At the DFT (PBE) level, the tantalum niobium tungsten carbide Ta₂Nb₂WC₅ (Imm2) shows a computed electronic band gap of 0.00 eV.
According to DFT (r2SCAN), the cesium titanium tungsten bromide Cs₂TiWBr₆ (P3̄m1) has a computed electronic band gap of 0.00 eV.
In the lab, KTa0.5Nb0.5O3 (alloy) shows a band gap of 3.6 eV. At the DFT (PBE) level, the potassium tantalum niobium oxide K₂TaNbO₆ (Amm2) shows a computed electronic band gap of 2.05 eV.
As measured, TaSSe (phase not stated) has a band gap of 0 eV (a metal, no gap). According to optB88-vdW, TaSSe (R3m) has a computed electronic band gap of 0.00 eV.
According to hybrid DFT (HSE06), the barium lead titanium oxide BaPbTi₂O₆ (Pmm2) (-1.5% (100) biaxial strain) has a computed electronic band gap of 3.62 eV.
According to TASK, the sodium oxide Na₂O (Fm3̄m) (+2.4% (110) biaxial strain) has a computed electronic band gap of 4.14 eV.
According to LDA (VWN), GeSb₂Te₄ (I4̄m2) has a computed electronic band gap of 0.00 eV.
Experiment gives WO3 (P21/c) a band gap of 2.6 eV (n-type). According to DFT (PBE), the tungsten oxide WO₃ (Pm3̄m) (-0.5% (001) biaxial strain) has a computed electronic band gap of 0.63 eV.
As measured, MoSeS (P3m1) has an optical gap of 1.68 eV (film, 1 layer, photoluminescence). At the HSE06@PBE level, MoSeS (P-6m2) shows a computed electronic band gap of 0.86 eV.
According to DFT (LDA), TaNb2TiCo8 (P3m1) has a computed electronic band gap of 0.00 eV.
At the PBE+SOC level, Ti₄AlC₂Sn (P6̄m2) (applied [112̄0]–[0001] shear of +6.75%) shows a computed electronic band gap of 0.00 eV.
At the HSE06@PBE level, SnSi₂O₆ (C222) (+1.5% (001) biaxial strain) shows a computed electronic band gap of 5.17 eV.
According to DFT (LDA), WMoAgAl₅ intermetallic (P4/mmm) (+2.4% (100) biaxial strain) has a computed electronic band gap of 0.00 eV.
According to PBE0@PBE, β-CsSnI₃ has a computed electronic band gap of 1.74 eV.
According to HSE03, GeSi3O8 (P2/m) (+2% biaxial strain in the (010) plane) has a computed electronic band gap of 5.36 eV.
According to PBE0@PBE, the strontium zirconium tin oxide Sr₂ZrSnO₆ (P4/mmm) (P = 6 GPa) has a computed electronic band gap of 6.62 eV.
At the DFT (PBEsol) level, the hafnium zirconium sulfide HfZr₂S₆ (P3̄m1) shows a computed electronic band gap of 0.00 eV.
According to AM05, the tantalum niobium carbide TaNb₂C₃ (P3̄m1) has a computed electronic band gap of 0.00 eV.
Experiment gives ZnS (F-43m) a band gap of 3.68 eV (zinc blende, direct, bulk). According to GW (G0W0 from PBEsol), zinc-blende ZnS has a computed electronic band gap of 3.33 eV.
As measured, unstrained PbS (NaCl type, Fm-3m) has a band gap of 0.42 eV. According to DFT (PBEsol), galena (PbS) (+3% [110] uniaxial strain, lateral dimensions fixed) has a computed electronic band gap of 0.16 eV.
At the DFT (PBEsol) level, CoNi₄Al₇ intermetallic (P2/m) (P = 4 GPa) shows a computed electronic band gap of 0.00 eV.
When InGaO3 (β-Ga2O3 type, C2/m) is measured, the band gap is 3.3 eV (approximate). According to PBE0, the indium gallium oxide InGaO₃ (R3c) has a computed electronic band gap of 3.78 eV.
According to GW (G0W0 from PBE), WCrO6 (Pm) has a computed electronic band gap of 3.71 eV.
According to DFT (r2SCAN), GeSnO4 (P21/c) (+1.6% biaxial strain in the (001) plane) has a computed electronic band gap of 1.75 eV.